Simulation summary

HgTe (P42/mnm) by PET-OMat-S (machine-learned potential) -> volume 39 Å3/atom; vs experiment: HgTe (F-43m): volume = 34.01 Å³/atom (diffraction)
monoclinic C6H3Cl3 (C2/c) by r2SCAN+rVV10 -> volume 14 Å3/atom